Simulation summary

LaCdSi (space group I41md) (on the lattice of LaAgSi) was studied in r2SCAN meta-GGA, where its average nearest-neighbor distance ⟨dNN⟩ equals 2.782 Å and its average of the 3 shortest interatomic distances from the Cd site equals 2.524 Å.

Se4TeZn5 (space group I-4m2) (+2% biaxial strain parallel to (100), zero out-of-plane strain) was studied in Stillinger-Weber (force field), where its lowest zone-center optical phonon frequency (negative if imaginary) equals 57.34 cm⁻¹.

Within HISS, AlMoN2Ti2 (space group Imm2) (at 4 gigapascals) is found to have a computed bandgap energy of 0.00 eV.

CaSe8Sr3 (space group P2) was studied in AM05 (remark: doubtful: the gap is so narrow that the bands may be inverted), where its hole effective mass (harmonic mean over directions) equals 0.867 m0.

Within DFT (PBEsol), NbRuBi (space group F-43m) is found to have a lowest zone-center optical phonon frequency (negative if imaginary) of 162.6 cm⁻¹, a mean clamped-ion dielectric constant of 24.92, a lattice thermal conductivity (κxx + κyy + κzz)/3 at 300 K of 14.41 W m-1 K-1, an isotopically pure lattice thermal conductivity κ_pure at 300 K, averaged over x, y and z of 14.63 W m-1 K-1, a mean long-wavelength refractive index of 4.992 and an extraordinary minus ordinary refractive index of 0.000.

Within r2SCAN+SOC, BaBiI6K (space group P312) is found to have a volume per atom of 51.4 Å³/atom.

Mg3ZnO4 (space group Pmm2) (-1.5% biaxial strain in the (001) plane) was studied in DFT (PBEsol), where its volume per atom equals 11.0 Å³/atom.

AlCdGa3O8Zn (space group P-1) was studied in r2SCAN meta-GGA (remark: doubtful), where its hole effective mass (harmonic mean over directions) equals 1.963 m0.

Within HSE06 hybrid DFT, Hf2V3Co (space group R-3m) (-2% uniaxial strain along [11-20]) is found to have a computed bandgap energy of 0.00 eV.

BaCdSr2 (space group I4/mmm) was studied in HISS, where its stiffness matrix element C33 equals 22.39 GPa, its stiffness matrix element C44 equals 10.14 GPa, its Poisson's ratio νH in the Hill approximation equals 0.224, its polycrystalline longitudinal sound velocity equals 2.725 km s⁻¹, its aggregate shear-wave velocity VS equals 1.625 km s⁻¹ and its Debye temperature (elastic) equals 147.1 K.

Within HSE06 hybrid DFT, AsLi2Mg2Sb (space group P4mm) is found to have a computed bandgap energy of 1.23 eV.

BMg3N3 (space group P4/mmm) (strained +3.6% in shear between [110] and [001]) was studied in rSCAN, where its E_strained − E_unstrained equals 1.304 meV/atom and its τ_shear equals 1.125 GPa.

Within r2SCAN+rVV10, As2BRb3 (space group C2/c) (at 1.5 gigapascals) is found to have a volume per atom of 31.6 Å³/atom. In experiments on As2BRb3 (C2/c) at ambient pressure, the volume is 34.62 Å³/atom (diffraction).

Within vdW-DF-cx, HfNb2Te6 (space group P-31m) is found to have a formation enthalpy of -0.54 eV/atom.

Ba2SrCl6 (space group P-62m) was studied in r2SCAN+D3(BJ)-ATM, where its hole effective mass (harmonic mean over directions) equals 1.257 m0.

Within r2SCAN+D3(BJ), TiMoSSe3 (space group P3m1) (+0.8% biaxial strain in the (0001) plane) is found to have a perpendicular strain ε⊥ along the (0001) normal of -0.366 %.